Calculated properties

crystal & space group & system & theory & remark & result & expt. \\
\hline
Al1 Bi2 O6 Sc1(010) surface & P21/c & 5.6 Å film & MACE-MPA-0 (machine-learned potential) & - & surface energy per unit area 0.57 J m-2 & - \\
F6 H1 Sn1 Tl1 & P1 & Sn-site In, 1 in 4 & WC & - & net spin magnetisation per cell 1 Bohr magnetons; highest spin moment of any atom 0.464 Bohr magnetons & - \\
Ba1 Hf1 N2 & P4/nmm & N-site Si (6-fold site), 1 in 16 & r2SCAN & - & net spin magnetisation per cell 1 Bohr magnetons; highest spin moment of any atom 0.334 Bohr magnetons & - \\
B1 Ir2 Zn2(100) surface & P4/mbm & 11.3 Å film & r²SCAN+SOC & doubtful: it includes the strain energy of another functional's geometry & surface energy per unit area 2.44 J m-2 & - \\
Pd3 Sn1 & R-3m & - & PBEsol & - & average volume per atom 15.7 Å³/atom & Pd3 Sn1 (Pm-3m): volume 15.61 Å³/atom (diffraction) \\
Fe5 Mn1 & P6/mmm & - & HSE06 & - & Debye temperature from elastic constants 670.3 K & - \\
Cd1 Se4 Sn3(110) surface & P4/mmm & 14.7 Å film & PBEsol & - & surface energy per unit area 0.25 J m-2 & - \\
Mg3Gd & Fm-3m & neutral Mg-on-Gd antisite, 32-atom cell & PBEsol & not the ground state & density of states N(E) averaged over approximately E_F ± 0.4 eV 1.226 states/eV per atom; spin polarization P close to the Fermi level -59.21 %; net spin magnetisation per cell 50.31 Bohr magnetons; highest spin moment of any atom 7.094 Bohr magnetons & - \\
MAX-phase Mo2GaC & - & Mo-site Au, 1 in 16 & HSE06 & - & ΔE_sub 1.89 eV & - \\
Zr2TiTe6 & C2/m & - & r²SCAN+D3(BJ) & - & mean interlayer distance 6.694 Å & - \\
Ge1 Pd3 & Pnma & - & HSE06 & - & calculated electronic band gap 0.00 eV & - \\
Ge4 La3 Pt2 & C2/m & - & PET-MAD-S 1.6 (machine-learned potential) & - & average volume per atom 23.0 Å³/atom & - \\
Bi1 Pd5 Zn1 & P4/mmm & Bi-site P, 1 in 4 & PBEsol & - & ΔE_sub -0.23 eV & - \\
Si1 Zn1 Zr2 & C2 & - & r2SCAN & - & unit cell dimension a 3.841 Å; b-axis length 10.14 Å; lattice parameter c 3.778 Å & - \\
Cd2 Mg1 Se2 Te1 & Cmc21 & - & MACE-MPA-0 (machine-learned potential) & - & average volume per atom 31.2 Å³/atom & - \\
As1 Ga4 P1 Sb2 & I-4 & P-site Te, 1 in 4 & LDA & doubtful: it includes the strain energy of another functional's geometry & ΔE_sub 0.87 eV & - \\